DFT results

LuHfNO₂ (Imma) | hybrid DFT (HSE06) | onset of strong absorption (10 per μm) 3.912 eV | reflectance at 589 nm 18.03 % | refractive index at 589 nm 2.475 | extinction coefficient at 589 nm 0.036 | refractive index at 193 nm 2.631 | extinction coefficient at 193 nm 1.530
Ti₂AlRuN₄ (P6̄m2) | RPA@r2SCAN | formation energy -0.72 eV per atom
double perovskite La₂FeCoO₆ (R3̄), -2.25% uniaxial strain along [0001] | LDA+U | magnetic moment 0.50 μB per atom
Sr₄Ni₃PdIn₄ (Pm), +2% biaxial strain in the (010) plane | SevenNet-l3i5 (machine-learned potential) | energy relative to the unstrained cell 2.382 meV/atom | mean in-plane stress, positive in tension 0.764 GPa
PtCu₅Al₄ (P3m1), -1.2% biaxial strain in the (0001) plane | DFT (PBEsol) | energy relative to the unstrained cell 3.479 meV/atom | mean in-plane stress, positive in tension -3.379 GPa
AgCuBr₆ (P312) | DFT (r2SCAN) | density of states within about 0.2 eV of the Fermi level 1.329 states/eV per atom
BaSrBi₄O₁₂ (C2/m), +0.8% biaxial strain in the (001) plane | optPBE-vdW | theoretical smallest direct gap 1.501 eV
Pd₇AuIn₄ (P6̄m2), on the lattice of Ni7AuIn4 | DFT (PBEsol) | density of states within about 0.4 eV of the Fermi level 0.317 states/eV per atom
ZnVAlO₄ (Imma), spins ferromagnetic | DFT (r2SCAN) | lattice constant a 5.726 Å | lattice constant b 5.828 Å | lattice constant c 8.440 Å | density 4.889 g/cm³ | mean distance to the nearest neighbour 1.935 Å
Ga₂Al₄As₅P (P3m1) | HSE12 | onset of strong absorption (10 per μm) 3.492 eV | reflectance at 589 nm 26.46 % | refractive index at 589 nm 3.118 | extinction coefficient at 589 nm 0.002 | refractive index at 193 nm 2.159 | extinction coefficient at 193 nm 3.094
TiCu4 (I4/m) | DFT (LDA) | density of states within about 0.2 eV of the Fermi level 0.524 states/eV per atom
ZrS3 (P21/m), +4.5% shear strain between [001] and [010] | rev-vdW-DF2 | theoretical band gap 1.05 eV; vs experiment: unstrained ZrS3 (monoclinic, P21/m): optical gap 2.17 eV (single crystal, optical transmission)
Ca₄AuO₅ (I4/m) | DFT (PBEsol) | density of states within about 0.2 eV of the Fermi level 0.459 states/eV per atom
HfZr₃Mo₂Si₄ (Amm2), -2% biaxial strain in the (001) plane | PBEsol+DMFT | largest lasting moment of a d shell in the paramagnet 0.072 μB | largest instantaneous moment of a d shell 1.733 μB | mass enhancement of the quasiparticles 1.058
HfGe₇N₈O₄ (Imm2) | DFT (r2SCAN) | volume 13.6 Å³ per atom
Al₂SSe₂ (I4₁md), at 2 GPa | SCAN | median energy of the optical transitions 6.801 eV
ScCrIr₆ (P4/mmm) | DFT (PBEsol) | volume 14.1 Å³ per atom
LaCoPb₆ (P4/mmm) | hybrid DFT (HSE06) | volume 29.2 Å³ per atom
C₂H₅N₃O₃ (Cc) | HSE06+D3 | theoretical band gap 4.63 eV
CSe₂ (Pbcn), at 4 GPa | hybrid DFT (HSE06) (remark: doubtful: it includes the strain energy of another functional's geometry) | enthalpy relative to the P42/mnm structure -18.61 meV/atom
B₄SbAsP₂ (Pm) | TASK | electron effective mass 0.29 electron masses
In5PBi4 (I-4), at 3 GPa | DFT (r2SCAN) | lattice constant a 10.16 Å | lattice constant c 6.458 Å | density 7.176 g/cm³ | mean distance to the nearest neighbour 2.694 Å | mean distance from the Bi site to its 4 nearest neighbours 2.859 Å
Pb₂GeMgTe₄ (Cmmm) | MACE-MPA-0 (machine-learned potential) | volume 31.7 Å³ per atom
Co₅Ge (P3̄m1), at 2.5 GPa | DFT (PBEsol) | volume 10.7 Å³ per atom
MoSn₂ (P6₂22) | DFT (PBEsol) | density of states within about 0.4 eV of the Fermi level 0.489 states/eV per atom
face-centered cubic Ar | r2SCAN+D3(BJ) | theoretical band gap 9.58 eV; vs experiment: band gap 14.2 eV (exciton series limit in absorption and reflection)
V4ZrS10 (P-3m1), on the lattice of Hf4ZrS10 | PBEsol+DMFT | largest lasting moment of a d shell in the paramagnet 1.105 μB | largest instantaneous moment of a d shell 1.957 μB | mass enhancement of the quasiparticles 2.077
FeIn₂S₄ (I4̄) | PET-OMat-S (machine-learned potential) | volume 24.7 Å³ per atom
AgAlS₂ (Pna2₁), +3% uniaxial strain along [001], other dimensions held | HSE12s | theoretical band gap 3.31 eV; vs experiment: unstrained AgAlS2 (chalcopyrite, I-42d): band gap 3.13 eV
Ni₂Au₂In₃Sn (Pmm2) | AM05 (remark: doubtful: it includes the strain energy of another functional's geometry) | formation energy -0.11 eV per atom
Ba₃FeSn₂O₉ (P3̄m1), +1.6% uniaxial strain along [11-20] | DFT (r2SCAN) | theoretical band gap 0.00 eV
Mg₃Pt₃Zn₂ (Immm), +1% biaxial strain in the (001) plane | DFT (r2SCAN) | density of states within about 0.2 eV of the Fermi level 0.244 states/eV per atom | energy relative to the unstrained cell 1.581 meV/atom | mean in-plane stress, positive in tension 1.594 GPa